Simulation summary

Al2STeSe [Cc, no. 9] was studied in r2SCAN (remark: doubtful), where its mean electron mass equals 0.37 electron masses.

ordered Ga0.25Al0.75 [Cmmm, no. 65] was studied in LDA, where its density of states within about 0.2 eV of the Fermi level equals 0.387 states/eV per atom.

NiCuNbMg [F-43m, no. 216] was studied in HSE06, where its density of states within about 0.2 eV of the Fermi level equals 0.288 states/eV per atom and its mean Fermi velocity equals 3.751 10⁵ m/s.

Mg3HgS2Se2 [Pmm2, no. 25] was studied in MACE-MPA-0 (machine-learned potential), where its volume equals 26.2 Å³ per atom.

Sn3Si2Ge [Imm2] was studied in LDA, where its mean electron mass equals 0.15 electron masses.

Within PBEsol, AlInSc6N8 [R3m, no. 160] is found to have an elastic constant C33 of 432.5 GPa, an elastic constant C44 of 129.1 GPa, a Poisson's ratio (Hill average) of 0.226, a longitudinal speed of sound in a polycrystal of 9.028 km/s, a transverse speed of sound in a polycrystal of 5.373 km/s and an elastic Debye temperature of 797.0 K.

AgKO2 [C2/c, no. 15] (+1.5% biaxial strain in the (001) plane, other dimensions held) was studied in r2SCAN, where its calculated smallest direct gap equals 1.834 eV.

Within r2SCAN, Hg5CdS2Se4 [P1, no. 1] (-0.5% biaxial strain in the (001) plane) is found to have a lowest optical phonon at the zone centre (negative if imaginary) of 18.76 cm⁻¹.

TiAs2O6ClF [P3, no. 143] was studied in r2SCAN+D3(BJ), where its highest zone-centre vibration of the computed cell equals 953.0 cm⁻¹.

GaHg2AgTe4 [I-42m, no. 121] (+2.4% biaxial strain in the (001) plane) was studied in r2SCAN+D3(BJ)-ATM+SOC, where its energy relative to the unstrained cell equals 4.592 meV/atom and its mean in-plane stress, positive in tension equals 0.930 GPa.

Experiment gives MnO (Fm-3m) a band gap of 3.9 eV. MnO [P42/mmc, no. 131] was studied in PBEsol+SOC (remark: not the ground state), where its calculated band gap equals 0.00 eV.

Within HSE06, Hf2BiNaO6 [R3, no. 146] is found to have a calculated smallest direct gap of 4.499 eV.

Within evGW0@r2SCAN, Al2Se5 [I4/m, no. 87] (+2% uniaxial strain along [100], other dimensions held) is found to have a calculated band gap of 2.69 eV.

Ni4HfMg [F-43m, no. 216] was studied in LDA, where its calculated band gap equals 0.00 eV.

Within r2SCAN, GeTl2Se2O8 [R-3m, no. 166] is found to have a volume of 15.8 Å³ per atom.

GaMgPt2 [P4/mmm, no. 123] was studied in LAK (remark: doubtful), where its mean Fermi velocity equals 8.314 10⁵ m/s.